First-principles data

With vdW-DF2, we obtain for Mn2FeZnC (P4/mmm) a V/N of 12.0 Å3/atom.

Calculations on the Ni-Cu-Zn compound NiCu6Zn (P4/mmm, No. 123) ((001) biaxial strain, ε = -1.5%) with SevenNet-0 (machine-learned potential) yield a V/N of 11.8 Å3/atom.

Calculations on the Rh-Ni compound Rh4Ni (R-3m, No. 166) with GGA-PBEsol yield a V/N of 13.0 Å3/atom.

With GGA-PBEsol, we obtain for the Cu-Ag compound CuAg7 (Fm-3m, No. 225) a V/N of 16.1 Å3/atom.

With GGA-PBEsol, we obtain for the Y-Li-In compound Y5LiIn4 (P4/mmm, No. 123) (at 2 GPa) a V/N of 24.4 Å3/atom.

With r²SCAN, we obtain for the V-Ir-Mn compound V2Ir5Mn (Amm2, No. 38) (remark: doubtful) a V/N of 13.8 Å3/atom.

With SevenNet-l3i5 (machine-learned potential), we obtain for the Zn-Al compound Zn2Al (Immm, No. 71) (remark: doubtful: it relaxed to a cell whose proportions differ from the given one's by over 8%) a V/N of 16.0 Å3/atom.

Calculations on D022 VNi3 with LDA yield a V/N of 10.4 Å3/atom. In experiments on it, the volume is 11.31 Å³/atom (diffraction).

Calculations on the barium strontium oxide BaSr3O3 (Imm2, No. 44) ((001) biaxial strain, ε = +1%) with MACE-MPA-0 (machine-learned potential) yield a V/N of 29.1 Å3/atom.

With GGA-PBEsol, we obtain for the Co-Au-Ag-Sn compound CoAuAgSn2 (P3m1, No. 156) (ferromagnetic) a V/N of 18.6 Å3/atom.

Calculations on the magnesium manganese molybdenum oxide MgMnMo2O8 (P2, No. 3) ((010) biaxial strain, ε = -0.5%) with SevenNet-l3i5 (machine-learned potential) yield a V/N of 11.6 Å3/atom.

Calculations on the tantalum molybdenum boride TaMo2B2 (P4/mbm, No. 127) ((001) biaxial strain, ε = +0.8%) with r2SCAN+SOC yield a V/N of 11.9 Å3/atom.